First-principles data

ScCuZnP2 [P3m1], temperature: 300 by HSE06 -> component of the lattice thermal conductivity tensor along c at 300 K (DFT-HSE06, BTE) 3.06 W m⁻¹ K⁻¹
Zn6Mn5Ge3N14 [P3] by r2SCAN -> bulk modulus B 170 GPa
CsMgH₃ [Pnma] by r2SCAN -> crystallographic density Dx 2.32 g/cm^3, E_compound − E_competing phases 67 meV atom⁻¹, cohesive energy per atom 2.15 eV/atom
MgTi₂O₅ (magnesium dititanate) [Cmc2₁] by r2SCAN -> formation enthalpy -3.3 eV/atom [experimental value: MgTi2O5 (Cmcm): formation enthalpy = -2509 kJ/mol (298 K, NIST-JANAF thermochemical tables)]
CaIn₃N₄ (110) surface [P4̄3m] by r²SCAN+rVV10 -> surface formation energy 1.2 J/m²
ZrTe₂ (zirconium ditelluride) [R3̄m] by r²SCAN+D4, for the best-conducting or the mean polarisation -> lowest plasmon energy ħω_p (highest-conductivity or averaged polarization) 0.43 eV
Ni₅Al₆O₁₄ [P2/m], temperature: 300 by Boltzmann equation in r²SCAN (remark: without scattering by spins) -> r2SCAN direction-averaged lattice thermal conductivity κL at 300 K 16.9 W m⁻¹ K⁻¹
TbYSe2 [R-3m] by r2SCAN -> crystallographic density Dx 7.04 g/cm^3, E_compound − E_competing phases 2 meV atom⁻¹, electronic DOS g(EF) 0.47 per eV per atom
Be₄B₆O₁₂S [P6₃mc] by r2SCAN -> formation enthalpy -2.5 eV/atom
Bi₃IrO₇ [Cmcm] by r²SCAN, with independent particles -> k_film(365 nm) 0.76, film RI at 365 nm 2.55
SnS (tin monosulfide) [Pca2₁] by r²SCAN+rVV10 -> calculated band gap 0.8 eV [experimental value: SnS (orthorhombic, Pnma): band gap = 1.09 eV (300 K)]
Sr3UO6 [P21/c] by r2SCAN -> formation enthalpy -3.3 eV/atom [experimental value: Sr3UO6 (P21): formation enthalpy = -3263.1 kJ/mol (298 K, from dissolution in 6.00 M HNO3, solution calorimetry)]
BaCu₂O₄ (021) surface [Cmmm] by r²SCAN+rVV10 -> valence band maximum below the vacuum level 5.3 eV
Pb₂Bi₂Ti₄O₁₃ [Imm2] by r²SCANh -> calculated direct band gap 2.36 eV, calculated band gap including spin-orbit coupling 1.62 eV, crystallographic density Dx 7.57 g/cm^3, E_compound − E_competing phases 57 meV atom⁻¹
BiAl₂S₄ [P4/nnc] by r²SCAN+rVV10 -> atomic volume 24 Å³/atom
Sc₂TeSe₂ [Immm] by HSE06 -> calculated band gap 1.3 eV
spinel MgIn2O4 [Fd-3m] by r2SCAN -> modulus of rigidity (G) 65 GPa, E 170 GPa
brannerite-type magnesium metavanadate by r2SCAN -> calculated direct band gap 3.01 eV
Na₂LaAg(BO₃)₂ [P2₁/c] by HSE06 -> calculated direct band gap 4.15 eV, crystallographic density Dx 4.35 g/cm^3, E_compound − E_competing phases 36 meV atom⁻¹
PtSb₂Se₅ [R3̄m] by HSEsol -> net magnetization 0.0 μB per atom
CuGeAsTe [R3m] by r²SCAN+rVV10 -> atomic volume 24 Å³/atom
NiPd(BO₃)₂ (101̄7) surface [R3̄] by r²SCAN+U (remark: may be polar) -> surface formation energy 1.3 J/m²
pyrochlore bismuth iridate by r2SCAN -> crystallographic density Dx 11.01 g/cm^3, E_compound − E_competing phases -9 meV atom⁻¹, cohesive energy per atom 4.63 eV/atom, electronic DOS g(EF) 0.37 per eV per atom
MgCd3Se4 [P-43m] by r2SCAN -> net magnetization 0.0 μB per atom
HgGeSe₃ [P222₁], wavelength: 980, thickness: 1500, diameter: 20, bias: 2, gap: HSE06, bands: hse06, shift: -0.5 by AMSET (on HSE06's bands) (remark: with an input set by hand) -> photodiode electron mobility μn 118.2 cm² V⁻¹ s⁻¹, hole mobility in the photodiode 7.9 cm² V⁻¹ s⁻¹
CaNi3O5 [P21/m] by r2SCAN -> bulk modulus B 147 GPa
ErTaRu₂ (111) surface [Fm3̄m] by r2SCAN -> surface formation energy 2.4 J/m²
HoB12 [Fm-3m] by linear response in r²SCAN -> EPC constant λ 0.29
LiLu₂AgMg₈S₁₂ [F222] by r2SCAN -> net magnetization 0.0 μB per atom
Pt₁₃As₂S₂₄ [C2/m], temperature: 300 by Boltzmann equation in r²SCAN -> direction-averaged lattice contribution to the thermal conductivity at 300 K from Boltzmann transport theory at the r2SCAN level 42.51 W m⁻¹ K⁻¹, mean phonon Γ/ω (r2SCAN, 300 K) 0.3 %, Wigner coherence term as a fraction of the total lattice thermal conductivity at 300 K (r2SCAN, Boltzmann transport) 0.45 %
SnGeTe₂ [Pmc2₁] by HSE06, on the structure from r²SCAN+rVV10 -> ε∞ (HSE06) 17.83
Cu3CrS3 [R-3] by r²SCAN+rVV10 -> formation enthalpy -0.5 eV/atom